{"compound": "NaNbCl6", "system": "sheet, +1.5% biaxial strain in its plane", "method": "HSE06@PBE", "computed band gap [eV]": 4.01}
{"compound": "ordered In0.25Ga0.75P", "space_group": "R3m", "system": "under biaxial strain of -3% in the (0001) plane", "method": "hybrid DFT (HSE06)", "computed band gap [eV]": 1.60}
{"compound": "rock-salt KF", "method": "DFT (r2SCAN)", "computed band gap [eV]": 6.91, "experimental value": "band gap 11.0 eV"}
{"compound": "RbTlBi2O4", "space_group": "C2", "method": "r2SCAN+D3(BJ)", "computed band gap [eV]": 2.29}
{"compound": "GaTiTaO6", "space_group": "P42nm", "method": "hybrid DFT (HSE06)", "computed band gap [eV]": 3.38}
{"compound": "cubic perovskite SrTiO3", "system": "uniaxial [001] strain of +3%", "method": "hybrid DFT (HSE06)", "computed band gap [eV]": 3.16, "experimental value": "unstrained SrTiO3 (cubic perovskite, Pm-3m): band gap 3.25 eV"}
{"compound": "ordered K0.4Na0.6Br", "space_group": "I4/mmm", "system": "cell parameters taken from K2Na3Cl5", "method": "hybrid DFT (HSE06)", "computed band gap [eV]": 5.83}
{"compound": "InSi2NbO8", "space_group": "I-4m2", "system": "cell parameters taken from InSi2VO8", "method": "vdW-DF-C09", "computed band gap [eV]": 3.03}
{"compound": "Ba2HgZnO4", "space_group": "P4/mmm", "system": "+2% biaxial strain in the (001) plane, other dimensions held", "method": "DFT (PBEsol)", "remark": "doubtful: the gap is so narrow that the bands may be crossed or inverted", "computed band gap [eV]": 0.07}
{"compound": "CdZn3S2Te2", "space_group": "Cmm2", "system": "uniaxial [001] strain of +0.5%", "method": "PBE0@PBE", "computed band gap [eV]": 2.20}
{"compound": "RbMgF3", "space_group": "Pm-3m", "system": "on the lattice of KMgF3", "method": "hybrid DFT (HSE06)", "computed band gap [eV]": 10.07}
{"compound": "Ta4NbVN6", "space_group": "P-6", "method": "AM05", "computed band gap [eV]": 0.00}
{"compound": "SrCdAsBr", "space_group": "Pmm2", "system": "cell parameters taken from SrCdAsI", "method": "revPBE", "computed band gap [eV]": 1.02}
{"compound": "rhombohedral perovskite BiAlO3", "system": "2.5 GPa, relaxed from the P1 structure", "method": "DFT (PBE)", "computed band gap [eV]": 2.84}
{"compound": "AlNbO4", "space_group": "Cmmm", "system": "under biaxial strain of +2% in the (001) plane", "method": "HSE06@PBE", "computed band gap [eV]": 3.32}
{"compound": "BaCaHf2O6", "space_group": "Fm-3m", "method": "PBE0", "computed band gap [eV]": 6.05}
{"compound": "ordered SbCl0.5Br2.5", "space_group": "Amm2", "method": "DFT (PBE)", "computed band gap [eV]": 2.83}
{"compound": "NaBaBi", "space_group": "P-62m", "system": "under biaxial strain of +2.25% in the (0001) plane", "method": "DFT (PBEsol)", "computed band gap [eV]": 0.18}
{"compound": "Ga5AlN6", "space_group": "P3m1", "method": "HSE06@PBE", "computed band gap [eV]": 3.47}
{"compound": "NaAuO2", "space_group": "Cmcm", "method": "DFT (PBE)", "computed band gap [eV]": 1.06}
{"compound": "GaAs", "system": "uniaxial [001] strain of -2%", "method": "GW (G0W0 from LDA)", "remark": "doubtful: a single step from semilocal orbitals may not be sound here", "computed band gap [eV]": 0.41, "experimental value": "unstrained GaAs (sphalerite, F-43m): band gap 1.42 eV (298 K)"}
{"compound": "Ga2TeSe", "space_group": "P-6m2", "system": "at 1 GPa", "method": "HSE06@PBE", "computed band gap [eV]": 0.70, "experimental value": "GaTe0.5Se0.5 (alloy, monoclinic, C2/m): band gap 1.8 eV (nanostructure, photoluminescence)"}
{"compound": "CaSnPbCl6", "space_group": "P312", "method": "HSE06@PBE", "computed band gap [eV]": 3.74}
{"compound": "InNaSe", "space_group": "P4/mmm", "method": "optB86b-vdW", "computed band gap [eV]": 0.00}
{"compound": "NaLiCu2Se2", "space_group": "P4mm", "method": "DFT (r2SCAN)", "computed band gap [eV]": 0.90}
{"compound": "Ni4AgCuSn2", "space_group": "P4/mmm", "system": "+0.75% shear strain between [100] and [001]", "method": "DFT (PBE)", "computed band gap [eV]": 0.00}
{"compound": "In2AlSb2As", "space_group": "Imm2", "method": "hybrid DFT (HSE06)", "computed band gap [eV]": 0.73}
{"compound": "Pd2Ni2GeSi3", "space_group": "Pm", "method": "DFT (r2SCAN)", "computed band gap [eV]": 0.00}
{"compound": "GeSi2N4", "space_group": "Pm", "system": "under biaxial strain of -3.6% in the (100) plane, other dimensions fixed", "method": "DFT (PBEsol)", "computed band gap [eV]": 4.38}
{"compound": "CrB", "space_group": "Cmcm", "system": "+1% uniaxial strain along [010]", "method": "DFT (r2SCAN)", "computed band gap [eV]": 0.00, "experimental value": "unstrained CrB (orthorhombic, Bf type, Cmcm): band gap 0 eV (metallic, no gap)"}
{"compound": "rock-salt CaS", "system": "at 3 GPa", "method": "PBE+D3(BJ)", "computed band gap [eV]": 2.14, "experimental value": "CaS (Fm-3m) at ambient pressure: band gap 4.41 eV"}
{"compound": "CdCl2", "space_group": "P-3m1", "method": "HSE06@PBE", "computed band gap [eV]": 4.79, "experimental value": "CdCl2 (phase not stated): band gap 6.7 eV (35 K, approximate, onset of interband transition above exciton peak, reflectance)"}